Computed values

FeCo₄NiPt₂ (P4/mmm, #123) by DFT (r2SCAN) → volume 12.3 Å³ per atom
LuOI (P4/nmm, #129) by vdW-DF-cx → volume 22.3 Å³ per atom [experiment: volume = 22.80 Å³/atom (293 K, diffraction)]